Simulation summary

According to r²SCAN+D3(BJ), D022 NbAl$_3$ (I4/mmm) ((110) plane strained biaxially by -1.6%) has a V/N of 15.1 Å³/atom.
According to PET-OMAD-S (machine-learned potential), In3O2 (R-3m) has a V/N of 17.7 Å³/atom.
According to AM05, Cu$_5$Ni (P4/mmm) has a V/N of 11.1 Å³/atom.
At the rev-vdW-DF2 level, AuPS$_2$ (Pm) shows a V/N of 22.1 Å³/atom.
At the OFR2 level, Cu5InTe (P4/mmm) shows a V/N of 15.6 Å³/atom.
At the PET-MAD-S 1.6 (machine-learned potential) level, LuCu$_4$In (F$\bar{4}$3m) shows a V/N of 14.8 Å³/atom.
In experiments on unstrained MnCo2Sn (Fm-3m), the volume is 13.57 Å³/atom (diffraction). At the HSE06 level, MnCo$_2$Sn (Fm$\bar{3}$m) (ε_[110] = +3%, uniaxial) (remark: doubtful) shows a V/N of 15.3 Å³/atom.
According to r²SCAN, TaCoGe (P4/nmm) (ε_[001] = -0.75%, uniaxial) has a V/N of 13.9 Å³/atom.
According to r²SCAN, AlNbO$_4$ (I4$_1$md) has a V/N of 10.3 Å³/atom.
According to HSEsol+SOC, SnMg$_3$O$_4$ (P$\bar{4}$m2) has a V/N of 13.2 Å³/atom.
According to rev-vdW-DF2, ordered Hf$_{0.5}$Zr$_{0.5}$SeTe (P2/m) has a V/N of 28.3 Å³/atom.
According to r²SCAN+SOC, Nb5VSn2 (P-4m2) has a V/N of 18.1 Å³/atom.
Experiment gives MgTe (P63mc) at ambient pressure a volume of 32.42 Å³/atom (diffraction). At the PBEsol level, B1 MgTe (P = 2 GPa) shows a V/N of 24.8 Å³/atom.
According to r²SCAN, CoPd$_3$ (I4/mmm) has a V/N of 14.2 Å³/atom.
According to HSE06, Mg2Cd3Te5 (R-3m) has a V/N of 27.3 Å³/atom.
At the PET-OMat-S (machine-learned potential) level, ordered In$_{0.25}$Al$_{0.75}$Sb (P$\bar{4}$3m) shows a V/N of 31.7 Å³/atom.
At the OFR2 level, AgIn$_5$S$_4$Se$_4$ (P$\bar{4}$2m) shows a V/N of 26.6 Å³/atom.
According to vdW-DF3-opt1, Li$_2$TlI$_3$ (P$\bar{4}$m2) has a V/N of 32.9 Å³/atom.
According to r²SCAN, Pd$_2$AuZn$_3$ (P4/mmm) ((001) plane strained biaxially by +1.5%) has a V/N of 14.6 Å³/atom.
In the lab, TiNi2Ga (Fm-3m) shows a volume of 12.71 Å³/atom (diffraction). At the WC level, Heusler TiNi$_2$Ga (Fm$\bar{3}$m) shows a V/N of 12.4 Å³/atom.
At the HSE06 level, AlZn$_3$ (R$\bar{3}$m) ((0001) plane strained biaxially by -1.5%) (remark: doubtful: it relaxed to a cell whose proportions differ from the given one's by over 8%) shows a V/N of 15.8 Å³/atom.
At the HSE06 level, Pt$_3$CuAl$_2$ (P3m1) shows a V/N of 14.7 Å³/atom.
According to MS-PBEl, LiAgO (F$\bar{4}$3m) has a V/N of 13.1 Å³/atom.
At the PET-MAD-S 1.6 (machine-learned potential) level, Ba$_4$H$_4$AtCl$_3$ (I4mm) shows a V/N of 26.2 Å³/atom.
According to HSE12, V$_4$CN$_3$ (P2/m) has a V/N of 8.3 Å³/atom.
At the r²SCAN level, IrAl$_5$ (Pmmm) shows a V/N of 14.9 Å³/atom.
According to r²SCAN, SrMgZnSi$_2$ (I$\bar{4}$m2) has a V/N of 20.7 Å³/atom.
According to PBEsol, ordered KTa$_{0.5}$Nb$_{0.5}$O$_3$ (Imm2) ((010) plane strained biaxially by +2%) has a V/N of 13.1 Å³/atom.
At the OFR2 level, Cs$_2$SiH$_6$ (Fm$\bar{3}$m) shows a V/N of 16.5 Å³/atom.
According to MS-PBEl, Ni$_4$NbWAl$_6$ (C2/m) has a V/N of 13.4 Å³/atom.
At the LDA level, HfTi$_2$SiC$_4$ (P3m1) shows a V/N of 12.6 Å³/atom.
At the r²SCAN+D3(BJ) level, RbNaTeCl$_6$ (P312) shows a V/N of 32.2 Å³/atom.